Al$_{12}$As$_9$SbP$_2$ [#6], neutral point defect V$_{As}$ (site 1 of 6), calculated in a cell of 24 atoms
functional: HSE06 hybrid DFT
remark: doubtful
calculated largest eigenvalue gap in the neighborhood of the Fermi level: 0.489 eV
net spin magnetic moment per cell: 0.500 μ_B
highest spin moment of any atom: 0.071 μ_B

ordered KCl$_{0.5}$Br$_{0.5}$ [#166], (11$\bar{2}$0)-oriented surface, 6.9 Å thick film
functional: CHGNet 0.3.0+D3(BJ) (machine-learned potential)
surface energy γ: 0.3 J m⁻²

FeNiAs$_4$ [#166], point defect Ru$_{Fe}$, 1 in every 4 substituted
functional: DFT-LDA
remark: doubtful: it includes the strain energy of another functional's geometry
substitution energy: 0.1 eV

Sc$_3$Ta$_3$Al$_2$N$_2$ [#38], point defect Zn$_{Al}$ (11-fold site), 1 in every 6 substituted
functional: SevenNet-l3i5 (machine-learned potential)
substitution energy: 0.4 eV

WSSe [#164], two-dimensional crystal, 1 layer thick
functional: DFT (PBE)
remark: doubtful
ionisation energy: 5.0 eV

In$_3$PAsSb [#44], (010)-oriented surface, 8.9 Å thick film
functional: PBE+D3(BJ)
EA: 4.1 eV

B1 LiCl, (110)-oriented surface, 14.6 Å thick film
functional: DFT (PBE)
ionisation energy: 6.8 eV

graphite (C) [#194], neutral point defect H$_{i}$, calculated in a cell of 36 atoms
functional: PBE0
calculated highest occupied to lowest unoccupied eigenvalue gap: 0.000 eV
net spin magnetic moment per cell: 1 μ_B
highest spin moment of any atom: 0.090 μ_B

Zr$_2$CAl MAX phase [#194], (10$\bar{1}$0)-oriented surface, 5.7 Å thick film
functional: DFT (PBEsol)
surface energy γ: 2.3 J m⁻²

ordered Ge$_{0.2}$Si$_{0.8}$ [#5], neutral point defect O$_{i}$, in the germanium-rich limit, using a cell of 30 atoms
functional: DFT (PBE)
remark: doubtful: it includes the strain energy of another functional's geometry
energy of formation: -2.2 eV

zinc-blende AlP
functional: DFT (PBEsol)
E$_f$: -0.6 eV per atom
observed: formation enthalpy -166.5 kJ/mol (single crystal, 298 K)

TiNbRu$_2$ [#123], (110)-oriented surface, 4.4 Å thick film
functional: DFT (PBE)
nearest-neighbor distance averaged over all atoms: 2.570 Å
slab thickness between the outermost nuclei: 2.230 Å
shortest interatomic distance: 2.562 Å

ordered Cd$_{0.75}$Hg$_{0.25}$Te [#215], point defect Cl$_{Te}$, 1 in every 16 substituted
functional: DFT (PBE)
remark: doubtful: it includes the strain energy of another functional's geometry
substitution energy: 0.0 eV

α-ZrSi, neutral point defect C$_{i}$, in the zirconium-rich limit, using a cell of 32 atoms
functional: DFT-LDA
remark: doubtful: it includes the strain energy of another functional's geometry
energy of formation: 1.5 eV

CuPt-ordered GaP$_{0.5}$As$_{0.5}$, (11$\bar{2}$0)-oriented surface, 8.0 Å thick film
functional: HSE06@PBE
calculated VBM–CBM gap: 1.8 eV
observed: bulk GaP0.5As0.5 (alloy, F-43m): band gap 2.0 eV (300 K)

Sc$_2$InN$_3$ [#139], (110)-oriented surface, 4.5 Å thick film
functional: DFT (PBEsol)
ionisation energy: 4.1 eV

HfZrS2Se2, sheet
functional: DFT (PBE)
EA: 5.3 eV

BaCl2, (110) film, about 10 Å thick
functional: HSE06@PBE
calculated min. direct gap: 6.031 eV

β-GaAlO$_3$, (100)-oriented surface, 17.7 Å thick film
functional: LAK
ionisation energy: 7.2 eV

Mn [#225], (111)-oriented surface, 10.1 Å thick film
functional: RPBE
remark: doubtful: it includes the strain energy of another functional's geometry
surface energy γ: 2.6 J m⁻²

Al2O3 [Pbcn], (100) surface, 3.5 Å film
functional: HSE06 hybrid DFT
ionisation energy: 7.2 eV

ordered Cd$_{0.5}$Mg$_{0.5}$O [#166], (10$\bar{1}$0)-oriented surface, 4.5 Å thick film
functional: r2SCAN meta-GGA
surface energy γ: 1.7 J m⁻²

ordered W$_{0.5}$Mo$_{0.5}$Ge$_{0.5}$Si$_{1.5}$ [#38]
functional: DFT (PBEsol)
lattice constant a: 4.565 Å
cell length b: 4.563 Å
c: 7.914 Å
calculated density: 8.797 g/cm³
nearest-neighbor distance averaged over all atoms: 2.606 Å
shortest interatomic distance: 2.583 Å

TiNbCo$_4$ [#216], neutral point defect Nb$_{Co}$, calculated in a cell of 24 atoms
functional: DFT (PBE)
average DOS within approximately ±0.4 eV of the Fermi level: 1.419 states/eV per atom
highest spin moment of any atom: 0.001 μ_B